{"formula": "C2MgNbO5", "sg": "No. 12", "xc": "r2SCAN+rVV10", "computed Eg^dir [eV]": 1.86}
{"formula": "InSiTe3", "sg": "No. 148", "xc": "HSE06", "computed Eg^dir [eV]": 1.29}
{"formula": "LiB3", "sg": "P42/mmc", "xc": "HSE06", "computed Eg^dir [eV]": 2.76}
{"formula": "Br4Ge2Te3", "sg": "No. 164", "xc": "HSE06", "computed Eg^dir [eV]": 1.15}
{"formula": "Li2SrGeS4", "sg": "I-42m", "lab value": "band gap 3.75 eV (tetragonal)", "xc": "r2SCAN+rVV10", "computed Eg^dir [eV]": 2.51}
{"formula": "CaI2O6", "sg": "No. 4", "xc": "BEEF-vdW", "computed Eg^dir [eV]": 4.00}
{"formula": "CsSe3Sn", "sg": "No. 2", "xc": "HSE06", "computed Eg^dir [eV]": 2.14}
{"formula": "Lu2CCl2", "sg": "R-3m", "xc": "r2SCAN+D4", "computed Eg^dir [eV]": 1.34}
{"formula": "H8Mg3Os", "sg": "No. 164", "xc": "HSE06", "computed Eg^dir [eV]": 4.68}
{"formula": "BaS2", "sg": "No. 15", "lab value": "density 3.84 g/cm³ (YbS2 type, single crystal, X-ray density, X-ray diffraction)", "xc": "HSE06", "computed Eg^dir [eV]": 2.77, "theoretical density [g cm⁻³]": 3.75, "decomposition energy (negative if stable) [meV per atom]": -29}
{"formula": "As2CaZn2", "sg": "No. 164", "xc": "HSE06", "computed Eg^dir [eV]": 1.32}
{"formula": "Ga12Rb2Se13", "sg": "No. 1", "xc": "HSE06", "computed Eg^dir [eV]": 2.63}
{"formula": "F3Sb", "sg": "No. 62", "xc": "HSE06", "computed Eg^dir [eV]": 6.30}
{"formula": "FrBiF6", "sg": "R-3", "xc": "PBEsol", "computed Eg^dir [eV]": 3.24}
{"formula": "FO2Ta", "sg": "No. 51", "lab value": "FO2Ta (perovskite-type with empty A site, Pm-3m): band gap 4.1 eV (powder, diffuse reflectance)", "xc": "HSE06", "computed Eg^dir [eV]": 4.40, "computed Eg^SOC [eV]": 4.23, "theoretical density [g cm⁻³]": 6.45}
{"formula": "GaSe", "sg": "No. 58", "lab value": "GaSe (hexagonal, layered): density 5.03 g/cm³; GaSe (ε, P-6m2): smallest direct gap 2.03 eV (single crystal, optical absorption)", "xc": "HSE06", "computed Eg^dir [eV]": 2.21, "theoretical density [g cm⁻³]": 4.64, "decomposition energy (negative if stable) [meV per atom]": 95}